{"compound": "tetragonal TaRhAu", "space_group": "I4mm", "method": "WC", "average DOS within approximately ±0.2 eV of the Fermi level [states/eV per atom]": 0.591, "Fermi velocity averaged over the Fermi surface [10⁵ m/s]": 3.553}
{"compound": "A15 Cr3Pt", "space_group": "Pm-3n", "system": "at 5 GPa", "method": "MN15-L", "average DOS within approximately ±0.2 eV of the Fermi level [states/eV per atom]": 1.307}
{"compound": "Mg4Ni3In", "space_group": "P4/mmm", "system": "on the lattice of Mg4Pd3In", "method": "SCAN+rVV10", "average DOS within approximately ±0.2 eV of the Fermi level [states/eV per atom]": 0.552}
{"compound": "tetragonal Cu2MnGeS4", "space_group": "I-42m", "method": "rVV10", "average DOS within approximately ±0.2 eV of the Fermi level [states/eV per atom]": 0.130, "DOS spin polarization near EF [%]": 20.69, "largest atomic spin magnetic moment [μB]": 4.090, "experiment": "Cu2MnGeS4 (Pmn21): ordered moment = 4.3 μB (for Mn, neutron diffraction)"}